Computed values

| crystal | space group | system | experiment | method | remark | mean atomic volume [A^3/atom] |
|---|---|---|---|---|---|---|
| AuIr3 | I4/mmm, #139 | - | - | PBEsol | - | 14.7 |
| Li3ScBi2 | P-3m1 | - | - | PBEsol | - | 20.5 |
| Cu4LiNi7 | Pmm2, #25 | - | - | SevenNet-0 (machine-learned potential) | - | 11.1 |
| SnCa2Ba | Cmcm, #63 | +0.8% biaxial strain in the (001) plane | - | MACE-MPA-0 (machine-learned potential) | doubtful: it relaxed to a cell whose proportions differ from the given one's by over 8% | 40.3 |
| Ar | Fm-3m | at 4.5 GPa | - | HSE06+D3 | - | 26.8 |
| C14H10Sb4 | P-1, #2 | - | - | rVV10 | doubtful: the k-mesh, or the interpolation on it, may be too coarse | 13.0 |
| C7H16F3NO3S | P-1 | at 0.5 GPa | C7H16F3NO3S (P-1) at ambient pressure: volume 10.01 Å³/atom (173 K, diffraction) | r2SCAN+rVV10 | - | 8.9 |
| Bi2WO6 | Aea2 | +2% biaxial strain in the (100) plane | unstrained Bi2WO6 (Pca21): volume 13.53 Å³/atom (296 K, diffraction) | HSE06 | - | 14.6 |
| Sn4CdSe5 | I4/mmm, #139 | - | - | optPBE-vdW | - | 27.7 |
| Y3GeC | Pm-3m, #221 | - | - | HSE06 | - | 22.1 |
| TaPd | P4/nmm | +1% uniaxial strain along [100] | - | PET-OMat-S (machine-learned potential) | - | 16.7 |
| CClN | I4mm, #107 | - | CClN (Pmmn): volume 21.63 Å³/atom (diffraction) | r2SCAN+D3(BJ) | - | 23.4 |
| Mg4SSe2Te | C2, #5 | - | - | BLYP | - | 28.4 |
| Sc2BaTe4O12 | P-1, #2 | -3.6% uniaxial strain along [100] | - | PBEsol | - | 16.5 |
| nickel dioxide | Fm-3m, #225 | - | - | rev-vdW-DF2 | - | 8.6 |
| ZnCd2S2Se | P3m1, #156 | at 3 GPa | - | r2SCAN | - | 23.4 |
| SnMg6SiNF | F-43m, #216 | -1.6% uniaxial strain along [111] | - | PET-MAD-S 1.6 (machine-learned potential) | - | 16.1 |
| TiLi2Cl6 | P-31m, #162 | - | - | PET-OMAD-S+D3(BJ) (machine-learned potential) | - | 19.5 |
| WMo3Mg4N8 | Imm2, #44 | - | - | MACE-MPA-0 (machine-learned potential) | - | 10.1 |
| ZrHf3S3Se5 | Cm, #8 | - | - | MACE-MPA-0+D3(BJ) (machine-learned potential) | - | 23.2 |
| Zn4SrGe3 | P4/mmm, #123 | - | - | optB88-vdW | - | 20.1 |
| Ge3S2Te4 | P3m1, #156 | +1% biaxial strain in the (0001) plane | - | r2SCAN+rVV10 | - | 25.7 |
| C8H6CrSe4 | P-1, #2 | - | - | rVV10 | - | 15.9 |
| Ti2WCN2 | I4mm | at 8 GPa | - | r2SCAN | - | 9.7 |